{"compound": "tetragonal SrTiO3", "space_group": "#140", "method": "rigid-ion Morse (force field)", "remark": "doubtful", "volume [Å³/atom]": 12, "measured": "volume 11.84 Å³/atom (diffraction)"}
{"compound": "RbBeCl3", "space_group": "#36", "system": "+0.8% [001] uniaxial strain", "method": "DFT (PBEsol)", "energy relative to the unstrained cell [meV/atom]": 0.168, "uniaxial stress, positive in tension [GPa]": 0.248}
{"compound": "Ba3Zr2SnO9", "space_group": "#164", "method": "DFT (PBEsol)", "energy of formation [eV/atom]": -3.0}
{"compound": "FeCo2Pd", "space_group": "#99", "method": "AM05", "energy of formation [eV/atom]": 0.0}
{"compound": "CaTaN2", "space_group": "R-3m", "method": "DFT (PBEsol)", "elastic Debye temperature [K]": 611.7}
{"compound": "InNiVBr6", "space_group": "#149", "method": "HISS", "remark": "not the ground state", "density of states within about 0.2 eV of the Fermi level [states/eV per atom]": 0.020, "largest spin moment on one atom [μB]": 2.694}
{"compound": "NbGe2", "space_group": "I4/mmm", "method": "rSCAN", "density of states within about 0.2 eV of the Fermi level [states/eV per atom]": 0.295, "mean Fermi velocity [10⁵ m/s]": 7.311}
{"compound": "AlAsO4", "space_group": "I41md", "method": "PET-OMat-S+D3(BJ) (machine-learned potential)", "volume [Å³/atom]": 9, "measured": "AlAsO4 (P3121): volume 13.66 Å³/atom (diffraction)"}